When inverse Heusler Mn2CoAl (F-43m) is calculated with r²SCAN+rVV10, the largest on-site spin moment is 3.576 μB. When MnHg2As2O9 (I4cm, tetragonal) is calculated with r2SCAN, the largest on-site spin moment is 2.550 μB. We ran r2SCAN on LiSrTiH6 (F-43m) (-3% uniaxial strain along [111]) and found that its largest on-site spin moment is 0.804 μB. As measured, BiFeO3 (rhombohedrally distorted perovskite, R3c) at ambient pressure has an ordered moment of 4.11 μB (single crystal, for Fe). When rhombohedral BFO (under an applied pressure of 10 GPa) is calculated with r2SCAN, the largest on-site spin moment is 3.701 μB.